First-principles data

formula, symmetry, case, experiment, theory, remark, result
Ga₂NAs, P4̄m2, keeping the Ga₂NP lattice, -, DFT (PBEsol), -, mean distance to the nearest neighbour 2.086 Å; mean distance from the As site to its 4 nearest neighbours 2.323 Å
CdZnO2, P3m1, -, -, BLYP, -, volume 15.0 Å³/atom
K₂Zn₆O₇, P4₂/mnm, ε_biax = -1.6% in the (001) plane, unstrained K2Zn6O7 (P42nm): volume 13.20 Å³/atom (diffraction), MACE-MPA-0 (machine-learned potential), -, volume 13.6 Å³/atom
Pb2CuWO6, I4/m, +3% uniaxial strain along [001], -, PET-OMat-S (machine-learned potential), -, "energy relative to the unstrained cell 2.858 meV/atom; uniaxial stress, positive in tension 2.241 GPa"
MnFe₇, Cmmm, "+1% biaxial strain parallel to (010), zero out-of-plane strain", -, LDA (VWN), -, density of states within about 0.2 eV of the Fermi level 1.080 states/eV per atom; spin polarisation near the Fermi level 43.05 %; largest spin moment on one atom 2.162 μB
Ge₂SSe, -, "two-dimensional (2D) nanosheet, ε_biax = +2% in plane", -, DFT (PBE), -, lowest optical phonon at the zone centre (negative if imaginary) 45.21 cm⁻¹
TaMo₂CN₂, Amm2, -, -, DFT (PBE), -, density 10.85 g/cm³; mean distance to the nearest neighbour 2.201 Å; lattice constant a 2.839 Å; lattice constant b 8.771 Å; lattice constant c 5.072 Å; mean distance from the Mo site to its 6 nearest neighbours 2.205 Å
Hg2SSe, P3m1, -, -, B3PW91, -, calculated band gap 0.00 eV
Zn₅Ge, R32, ε_biax = +2.25% in the (0001) plane, -, DFT (PBE), -, volume 16.9 Å³/atom
Cr2OSI2, Pmm2, at 3 GPa, -, r²SCAN+rVV10, -, largest spin moment on one atom 3.082 μB
AgCuAu₂Sn₂, Cmcm, ε_biax = -1.2% in the (001) plane, -, DFT (PBEsol), -, calculated band gap 0.00 eV
FeRhPtAl, Pmmm, pressurized to 4.5 GPa, -, DFT (PBEsol), -, volume 13.2 Å³/atom
Bi₂Te₂Se, -, "two-dimensional (2D) nanosheet, ε_biax = +1.6% in plane", -, PBE0@PBE, -, electron affinity 4.35 eV
Sn₃ReS₆Se₂, P3m1, -, -, DFT (PBE), -, density of states within about 0.4 eV of the Fermi level 0.263 states/eV per atom
Ti₁₂Cd₂TlSn, P6̄m2, -, -, MACE-MPA-0 (machine-learned potential), -, lowest optical phonon at the zone centre (negative if imaginary) 64.68 cm⁻¹
CoMn, R3̄m, -, -, DFT (PBEsol), doubtful, density of states within about 0.2 eV of the Fermi level 1.675 states/eV per atom; mean Fermi velocity 3.140 10⁵ m/s
InAlN₂, Pmn2₁, pressurized to 1.5 GPa, "Al0.5In0.5N (alloy, wurtzite, P63mc): optical gap 2.56 eV (film, sputtered on sapphire, degenerate n-type 10^20-10^21 cm-3, Burstein-Moss shifted)", DFT (PBE), -, calculated band gap 1.02 eV
Al₃PAs₂, Imm2, +2% uniaxial strain parallel to [100], -, DFT (PBE), -, volume 22.8 Å³/atom
Nb₂O₅, C2/m, -, Nb2O5 (C2/c): volume 11.91 Å³/atom (diffraction), DFT (PBEsol), -, volume 17.3 Å³/atom
CoFe, P-6m2, +1% uniaxial strain along [0001], unstrained CoFe (Pm-3m): volume 11.66 Å³/atom (diffraction), PET-OMAD-S (machine-learned potential), -, volume 9.9 Å³/atom
Zn₅S₃SeTe, Imm2, ε_biax = -1.5% in the (001) plane, -, Stillinger-Weber (force field), -, volume 22.0 Å³/atom
kesterite Cu2ZnSnSe4, I-4, -2.25% biaxial strain in the (001) plane, unstrained Cu2ZnSnSe4 (I-42m): volume 22.93 Å³/atom (diffraction), DFT (r2SCAN), -, volume 22.7 Å³/atom
ZrTaSi₄, Amm2, -, -, DFT (PBEsol), -, density of states within about 0.2 eV of the Fermi level 0.445 states/eV per atom
In₂Ga₂Bi₃F₃, R3, -, -, DFT (PBEsol), -, calculated band gap 0.00 eV